| Compound | Space group | System | Functional | Remark | Result | expt. |
|---|---|---|---|---|---|---|
| Pb3Se2Te | Immm | (100) surface, 8.9 Å film | PBEsol | - | conduction band minimum below the vacuum level 3.88 eV | - |
| RuAl2(110) slab | I4/mmm, tetragonal | 8.9-Å-thick slab | PET-MAD-S 1.6 (machine-learned potential) | - | surface energy per unit area 1.91 J m-2 | - |
| Cs2Ni3Se4 | Fmmm, orthorhombic | - | PBE | - | volume per atom 28.5 Å³/atom | - |
| ordered Ge0.125Si0.875 | P3m1, trigonal | substitutional bismuth impurity at the germanium site (Bi_Ge), 1 out of 4 | r2SCAN | - | lattice parameter a 3.889 Å; unit cell dimension c 12.71 Å; mean distance between the dopant and its 4 nearest neighbours 2.620 Å; lattice volume change on a per-atom basis 1.997 % | - |
| Ga2CS | R3m, rhombohedral | neutral gallium interstitial (Ga_i), 28-atom supercell, referenced to the pure elements | PW91 | doubtful: it includes the strain energy of another functional's geometry | E_form 4.39 eV | - |
| Mo2Ga5(100) slab | P4/mbm, tetragonal | 9.1-Å-thick slab | PBEsol | doubtful: it includes the strain energy of another functional's geometry | surface energy per unit area 1.64 J m-2 | - |
| MnP-type NiSi | Pnma | (100) surface, 5.1 Å film | RPBE | - | electronic DOS in a window of about ±0.2 eV centered on the Fermi energy 0.756 states/eV per atom | - |
| Si3Ge2Sn | P3m1 | - | PET-OMAD-S (machine-learned potential) | - | volume per atom 23.0 Å³/atom | - |
| TiSi2O6 | C222 | neutral O vacancy (next to 1 Si and 1 Ti), 36-atom cell, from the pure elements | LDA | doubtful: it includes the strain energy of another functional's geometry | E_form 6.27 eV | - |
| AgCuNiSn | Pmn21, orthorhombic | - | SevenNet-l3i5 (machine-learned potential) | - | lowest q = 0 optical phonon frequency ν_opt (minus sign if imaginary) 58.18 cm⁻¹ | - |
| TaP(11-20) slab | P-6m2, hexagonal | 6.6-Å-thick slab | r2SCAN | - | workfunction 4.16 eV | - |
| SrCaAsI | Pmm2, orthorhombic | substitutional silver impurity at the calcium site (Ag_Ca), (001) biaxial strain ε_∥ = +1% (ordered-cell indexing), 12.5% Ag | HSEsol | - | theoretical largest energy gap near the Fermi level 0.958 eV; net spin magnetic moment per cell 1 μB; largest atomic spin magnetic moment 0.131 μB | - |
| K2NaSb | P63mc | - | MS2 | doubtful: the cell and its end members may not have kept one structure | mixing energy relative to Na3Sb and K3Sb in the P63/mmc structure 42.01 meV per atom | - |
| zincblende GaSb(110) slab | F-43m, cubic | 13.2-Å-thick slab | PBE+D3(BJ) | - | theoretical band-gap energy 0.39 eV | bulk GaSb (zincblende, F-43m): band gap 0.81 eV (4 K) |
| zinc-blende GaP | F-43m | - | PBE0@PBE | doubtful: the step to a band edge, which was taken from another method's bands, may not hold here | theoretical band-gap energy 2.98 eV | band gap 2.24 eV (300 K) |
| rocksalt SrSe(110) slab | Fm-3m, cubic | 8.8-Å-thick slab | PBE0@PBE | - | conduction band minimum below the vacuum level 1.74 eV | SrSe (Fm-3m): electron affinity 1.77 eV (temperature dependence of conductivity and thermionic emission) |
| HfSnO4 | Pmn21, orthorhombic | substitutional bismuth impurity at the tin site (Bi_Sn), 1 out of 4 | PBE | - | ΔE_sub 2.54 eV | - |
| Sn2SiGeO8 | P1 | - | r2SCAN+rVV10 | doubtful: it includes the strain energy of another functional's geometry | mixing energy relative to SnSiO4 and SnGeO4 in the C2 structure 3.726 meV per atom | - |
| D03 TaW3 | - | - | PET-OMat-S (machine-learned potential) | - | volume per atom 16.6 Å³/atom | - |
| ZrSiO4 | F-43m, cubic | neutral vacancy on the silicon sublattice (V_Si), 24-atom supercell, referenced to the pure elements | PBE | - | E_form 14.87 eV | - |
| In2AlP2Sb | I-4m2, tetragonal | - | HSE06+D3(BJ) | - | theoretical largest energy gap near the Fermi level 1.233 eV; theoretical gap between the highest occupied and lowest unoccupied levels 1.233 eV | - |
| Ti2ReRu | Fm-3m | W substituting for Re, 1 in 8 | PBE | - | lattice parameter a 6.207 Å; mean distance between the dopant and its 8 nearest neighbours 2.713 Å; lattice volume change on a per-atom basis 0.368 % | - |
| Pb3SnO4 | Pm, monoclinic | - | PBE+D3(BJ) | - | volume per atom 18.8 Å³/atom | - |
| B2NP | P3m1 | (11-20) surface, 7.2 Å film | HSE06@PBE | - | conduction band minimum below the vacuum level 3.41 eV | - |
| SrZn2Sb2 | P-3m1 | (11-20) surface, 4.5 Å film | r2SCAN | - | ionization energy 4.39 eV | - |
| VTiSi2 | Cmmm | Hf substituting for V, 1 in 8 | PBEsol | - | ΔE_sub -0.01 eV | - |
| PbCl2 | Fm-3m | (110) surface, 4.9 Å film | HSE06 | - | conduction band minimum below the vacuum level 2.91 eV | - |
| SrPd2Ge2 | I4/mmm | (100) surface, 4.4 Å film | r2SCAN | - | electronic DOS in a window of about ±0.2 eV centered on the Fermi energy 0.668 states/eV per atom | - |
| LaYO3 | P21/m | (010) surface, 7.6 Å film | PBE0@PBE | - | ionization energy 5.88 eV | - |
| ordered Hf0.75Zr0.25C | R-3m, rhombohedral | - | PBE | - | electronic DOS in a window of about ±0.4 eV centered on the Fermi energy 0.153 states/eV per atom | - |
| hexagonal La2O3 | - | neutral lanthanum interstitial (La_i), 30-atom simulation cell, La-rich chemical potentials | SevenNet-0 (machine-learned potential) | - | E_form 3.97 eV | - |
| Ta2W2TiC5 | I4/mmm | - | PET-MAD-S 1.6 (machine-learned potential) | - | lowest q = 0 optical phonon frequency ν_opt (minus sign if imaginary) 68.80 cm⁻¹ | - |